Calculations on Ba2SrIn [P4/mmm] with PBEsol+D3(BJ)+SOC yield an electronic DOS in a window of about ±0.2 eV centered on the Fermi energy of 0.993 states/eV per atom and an average Fermi velocity of 2.699 10⁵ m/s. Calculations on La2PbSnO6 [R-3] with DFT (r2SCAN) yield an elastic Debye temperature θ_D of 319.8 K. With r2SCAN+rVV10, we obtain for Sn₆SiS₆O₂ [Imm2] a ρ_calc of 4.318 g/cm^3, a mean NN distance of 2.233 angstrom, a unit-cell parameter a of 8.007 angstrom, a cell parameter along the b axis of 8.985 angstrom, a cell length c of 10.31 angstrom and an avg. NN distance (O) of 1.639 angstrom. Calculations on AlGa3TiO8 [Cm] with DD-PBE0+SOC yield a theoretical VBM–CBM gap of 5.08 eV. Calculations on δ′-dititanium nitride with SevenNet-0 (machine-learned potential) yield a min. optical phonon freq. at Γ (imag. as negative) of 178.0 cm⁻¹. Calculations on LiCa₂NS [P4/mmm] with DFT-LDA yield an E_f of -1.62 eV per atom. Calculations on Ti₂ZrNi [P4/mmm] with DFT (PBEsol) yield a min. optical phonon freq. at Γ (imag. as negative) of 131.1 cm⁻¹, an ab-plane electron-phonon resistivity at 300 K of 43.09 uOhm cm, a phonon-induced electrical resistivity in the c direction at 300 K of 56.22 uOhm cm, a λ_e-ph of 0.676 and a mean free path of electrons at 300 K of 2.810 nm. Calculations on TaWSiC3 [P3m1] with DFT-LDA (remark: doubtful: it includes the strain energy of another functional's geometry) yield an E_f of 0.23 eV per atom. Calculations on Sm₂ZnAl [P4/mmm] (on the lattice of Sm2ZnIn) with DFT (PBEsol) (remark: without LO-TO splitting) yield a highest phonon wavenumber at q = 0 (without LO–TO splitting) of 185 cm⁻¹. With DFT (PBEsol), we obtain for Mg₃BeS₂Se₂ [R3m] a theoretical VBM–CBM gap of 2.43 eV. With DFT (r2SCAN), we obtain for Mg₂CdO₃ [P3̄m1] (-1.6% biaxial strain in the (10-10) plane) (remark: doubtful) a κ_L,c(300 K) of 9.512 W/m-K. With r2SCAN+D3(BJ)-ATM, we obtain for Na₂HOCl [P2₁/m] a static k value of 5.9. With rev-vdW-DF2, we obtain for CdAl₂Te₄ [I422] a theoretical VBM–CBM gap of 0.00 eV. Calculations on HfZrTiTe3S3 [P1] with r2SCAN+D3(BJ) yield a ρ_calc of 5.580 g/cm^3, a mean NN distance of 2.579 angstrom, a unit-cell parameter a of 6.466 angstrom, a cell parameter along the b axis of 6.472 angstrom, a cell length c of 6.533 angstrom and an avg. distance from S to its 3 NNs of 2.503 angstrom. With SevenNet-0 (machine-learned potential), we obtain for Cd₆HfO₈ [Fm3̄m] an E_f of -1.51 eV per atom. Calculations on MgPtSi [P4/nmm] with DFT (r2SCAN) yield an E_f of -0.55 eV per atom. With DFT (PBEsol), we obtain for CGe₆Si [P3m1] an E_f of 0.31 eV per atom. Calculations on Sc₂InAlN₄ [R3̄m] (-0.75% biaxial strain in the (0001) plane) with rMS-RPBEl yield a total energy per atom referenced to zero strain of 2.154 meV per atom and a mean in-plane stress σ_∥ (positive = tensile) of -3.717 GPa. With SevenNet-0 (machine-learned potential), we obtain for CaScCu₂Ge₂ [P3̄m1] a min. optical phonon freq. at Γ (imag. as negative) of 81.12 cm⁻¹. Calculations on YCoGe [P4/nmm] with hybrid DFT (HSE06) yield a V/N of 18.0 Å3/atom. Calculations on tetradymite-type Sb₂SeTe₂ (at 1 GPa) with rVV10 yield a V/N of 31.5 Å3/atom. As measured, Sb2SeTe2 (R-3m) at ambient pressure has a volume of 30.32 Å³/atom (302 K, diffraction). Calculations on GaN (gallium(III) nitride) [P4₂/mnm] (at 8 GPa) with evGW@r2SCAN yield a theoretical VBM–CBM gap of 3.82 eV. In the lab, GaN (P63mc) at ambient pressure shows a band gap of 3.4 eV (bulk). Calculations on SrGeTeO₆ [P312] with DFT (PBEsol) (remark: without LO-TO splitting) yield a highest phonon wavenumber at q = 0 (without LO–TO splitting) of 686 cm⁻¹. With r2SCAN+D4, we obtain for RbCuS [Cmcm] (remark: without LO-TO splitting) a highest phonon wavenumber at q = 0 (without LO–TO splitting) of 421 cm⁻¹. Calculations on Cs₆Au₄BrCl [I4/mmm] with DFT (PBEsol) yield a longitudinal acoustic velocity (polycrystalline average) of 2.049 km/s, a speed of sound (shear waves, polycrystal) of 1.167 km/s and an elastic Debye temperature θ_D of 116.7 K. Calculations on TaPt [Amm2] with PBEsol+SOC yield an electronic DOS in a window of about ±0.2 eV centered on the Fermi energy of 0.817 states/eV per atom. With hybrid DFT (HSE06), we obtain for AgMn₂InTe₄ [I4̄2m] a theoretical minimum direct band gap of 2.074 eV and a largest local magnetic moment (spin contribution) of 4.606 Bohr magnetons. Calculations on CdS (cadmium sulphide) [R3m] with hybrid DFT (HSE06) (remark: without LO-TO splitting) yield a highest phonon wavenumber at q = 0 (without LO–TO splitting) of 296 cm⁻¹. In experiments on CdS (F-43m), the highest zone-centre phonon is 246 cm⁻¹ (film, 4.1 nm, 100 K, in situ resonant Raman). Calculations on Sc5FeTe6 [P-31m] with hybrid DFT (HSE06) yield a V/N of 25.0 Å3/atom. With DD-r2SCANH, we obtain for Sr₂TiSnO₆ [C2/m] a theoretical VBM–CBM gap of 5.65 eV. Calculations on Rb₂Mg₂PSb [P4mm] with evGW0@r2SCAN yield a theoretical minimum direct band gap of 2.224 eV. Calculations on PtB (platinum monoboride) [I4₁/amd] with hybrid DFT (HSE06) yield a V/N of 10.8 Å3/atom. When PtB (P63/mmc) is measured, the volume is 9.91 Å³/atom (diffraction).